First-principles data

VWS2Se2 (space group Cm); r²SCAN+rVV10; mean distance d_avg of the 6 nearest atoms from the V site: 2.419 Å
orthorhombic Ag₄Cu (space group Fmmm); HSE12s; density of states within about 0.4 eV of the Fermi energy: 0.228 states/eV per atom
tetragonal Zr₂TiAg (space group P4/mmm); PET-MAD-S 1.6 (machine-learned potential) (remark: doubtful: it relaxed to a cell whose proportions differ from the given one's by over 8%); volume: 20.4 Å³/atom
β-Ti3Au (space group Pm-3n); DFT-r2SCAN; volume: 16.4 Å³/atom [expt.: volume = 16.54 Å³/atom (diffraction)]
rhombohedral BeZnSe₂ (space group R-3m); SevenNet-l3i5 (machine-learned potential); formation enthalpy: -0.33 eV/atom
hexagonal Ta₂MoN₃ (space group P-62c); PET-OMat-S (machine-learned potential); formation enthalpy: -0.86 eV/atom
tetragonal LaZnSi (space group I-4m2); MACE-MPA-0 (machine-learned potential) (remark: without LO-TO splitting); highest optical phonon frequency at Γ: 388 1/cm
SiO2 (space group I-42d); DFT-r2SCAN; minimum optical phonon frequency ω_min at the Γ point (imaginary modes negative): 141.6 1/cm; mean electronic dielectric constant ε_∞: 2.151; direction-averaged n(0): 1.466; signed birefringence (n_ε − n_ω): 0.003 [expt.: SiO2 (amorphous): refractive index = 1.46 (glass); SiO2 (phase not stated): electronic permittivity = 2.3 (from n squared), size of the birefringence = 0.009]
orthorhombic Ba₂Br₅ (space group Ibam), (001)-plane biaxial strain: -2.25%, cell clamped out of plane; vdW-DF-cx; density of states within about 0.4 eV of the Fermi energy: 0.236 states/eV per atom
orthorhombic ordered In₀.₂Al₀.₈Sb₀.₂As₀.₈ (space group Imm2), +0.5% (001) biaxial strain; PET-OMat-S (machine-learned potential); volume: 26.1 Å³/atom
FeB-type titanium monosilicide, +1% (001) biaxial strain; BEEF-vdW; density of states within about 0.2 eV of the Fermi energy: 0.316 states/eV per atom; strain energy per atom: 2.609 meV per atom; average in-plane stress (tensile positive): 3.069 GPa
monoclinic Ag₃In₂GaTe₆ (space group C2); DFT-HSE06; formation enthalpy: -0.40 eV/atom
triclinic Ag₃PdAuSn (space group P1); DFT-PBEsol; formation enthalpy: -0.16 eV/atom
tetragonal Mg₃Y₂La (space group P4/mmm), lattice parameters set to Mg₃Y₂Sc values; DFT-r2SCAN; minimum optical phonon frequency ω_min at the Γ point (imaginary modes negative): 83.03 1/cm
rhombohedral ordered Sc₀.₂In₀.₆Ga₀.₂N (space group R3m), -2.25% (0001) biaxial strain; HISS; theoretical E_g^dir: 2.236 eV; strain energy per atom: 15.58 meV per atom; average in-plane stress (tensile positive): -8.057 GPa
cubic Sc₃AlO (space group Pm-3m); DFT-r2SCAN; crystallographic density D_x: 3.536 g/cc; mean nearest-neighbour distance: 2.367 Å; a: 4.371 Å; mean distance d_avg of the 12 nearest atoms from the Al site: 3.091 Å
InAl3N2P2 (space group P3m1); DFT-PBEsol; formation enthalpy: -0.44 eV/atom
rock-salt LaAs (space group Fm-3m); DFT (LDA); volume: 27.9 Å³/atom [expt.: volume = 29.09 Å³/atom (diffraction)]
Ba3SrCa2S6 (space group Cm); vdW-DF; volume: 30.2 Å³/atom
trigonal In₂AlP₂Bi (space group P-3m1); DFT-PBEsol (remark: without LO-TO splitting); highest optical phonon frequency at Γ: 280 1/cm
tetragonal ordered ZnS₀.₂₅Se₀.₅Te₀.₂₅ (space group P-4m2); DFT-r2SCAN; Debye temperature Θ_D from the average sound velocity: 278.6 K
tetragonal BaPtZnGe₂ (space group I-4m2); PET-OMAD-S (machine-learned potential); formation enthalpy: -0.57 eV/atom
half-Heusler titanium cobalt antimonide, uniaxial strain ε = -1% along [110]; optB88-vdW; volume: 16.9 Å³/atom
monoclinic Hg₃SSeTe (space group Cm); mBEEF; formation enthalpy: -0.20 eV/atom
monoclinic Mg₂SnHg₃Se₃Te₃ (space group Cm), lattice parameters set to Mg₂ZnHg₃Se₃Te₃ values; DFT-r2SCAN; theoretical energy band gap: 1.08 eV
tetragonal SrPt₂GaAl (space group I-4m2); DFT-HSE06; bulk modulus K: 94 GPa
rhombohedral ZrTe₂ (zirconium(IV) telluride) (space group R-3m); HSE06+D3(BJ); volume: 29.1 Å³/atom
MnO (space group P42/mmc); DFT-PBEsol (remark: not the ground state); density of states within about 0.2 eV of the Fermi energy: 0.580 states/eV per atom; average band velocity magnitude at E_F: 2.392 10⁵ m/s; spin polarisation of the electronic states near the Fermi level: -32.15 %; maximum local spin moment: 2.842 Bohr magnetons [expt.: MnO (Fm-3m): ordered moment = 4.58 μB (for Mn)]
monoclinic GaY₂BP₄ (space group Pm), lattice parameters set to GaIn₂BP₄ values; DFT-r2SCAN; mean nearest-neighbour distance: 2.244 Å; mean distance d_avg of the 4 nearest atoms from the Y site: 2.721 Å
tetragonal W₂Si (space group I4/mcm); r²SCAN+SOC; density of states within about 0.2 eV of the Fermi energy: 0.581 states/eV per atom
cubic VCu₃ (space group Pm-3m); SevenNet-0 (machine-learned potential); formation enthalpy: 0.06 eV/atom
rhombohedral ordered Mo₁.₅W₁.₅Pt (space group R32); EAM (force field); bulk modulus K: 301 GPa